Simulation summary

* Fe₃Ga₅O₁₂ (P-3m1): HSE06 hybrid DFT ΔE_f -1.8 eV per atom
* Na₂MgAs₂ (P4/mbm): r²SCAN+rVV10 density ρ 3.30 g/cm³, decomposition energy (negative if stable) 135 meV atom⁻¹, cohesive energy 2.58 eV per atom, electronic density of states at the Fermi level N(E_F) 0.09 per eV per atom
* TiFeAl (Cmcm): DFT (PBEsol) bulk modulus K 151 GPa
* Zn₂MnSnO₆ (C2): r²SCAN+U+rVV10 density ρ 5.94 g/cm³, decomposition energy (negative if stable) 60 meV atom⁻¹
* Cu₂NbO₄F (P4/nmm): r2SCAN meta-GGA density ρ 5.33 g/cm³, decomposition energy (negative if stable) 146 meV atom⁻¹, cohesive energy 5.10 eV per atom
* Ta₆GeBi (F4₁32): r2SCAN meta-GGA density ρ 15.66 g/cm³, decomposition energy (negative if stable) 150 meV atom⁻¹, cohesive energy 6.75 eV per atom, electronic density of states at the Fermi level N(E_F) 0.66 per eV per atom
* Sc₃AsSe₆ (C2/m): r²SCAN+rVV10 calculated smallest valence-to-conduction band separation at the same k-point 1.49 eV
* Mg₄(CN₂)N₂ (Pnma), (103) surface: r2SCAN meta-GGA (remark: perhaps lowered by a distortion) surface energy σ 1.3 J m-2
* HfTiMnNiSi2 (P31m): r²SCAN+rVV10 G 79 GPa, elastic modulus 198 GPa
* La₃MoO₆ (P-1): r2SCAN meta-GGA density ρ 5.99 g/cm³, decomposition energy (negative if stable) 68 meV atom⁻¹, cohesive energy 6.67 eV per atom
* MgBeS₂ (P3m1): r²SCANh calculated E_g 4.0 eV
* FePdAl2 (Fm-3m): r²SCAN+rVV10 largest atom-resolved magnetic moment 1.87 Bohr magnetons, μ_0M_s 0.00 T, unsigned degree of spin polarisation at E_F 0.00 %, energy advantage of parallel spin alignment over the best alternative arrangement -113 meV per magnetic atom
* Nb₁₀V₁₄GaSn₇H₂ (Pmmm): r2SCAN meta-GGA ΔE_f -0.2 eV per atom
* Ba₃TiN₃ (P6₃/m): r2SCAN meta-GGA calculated E_g 0.6 eV
* SrFe2O4 (P21): r²SCAN+U mean atomic volume 15 Å^3/atom; vs observed: SrFe2O4 (P21/c): volume = 14.32 Å³/atom (diffraction)
* scandium orthovanadate (P2₁): r2SCAN meta-GGA ΔE_f -3.0 eV per atom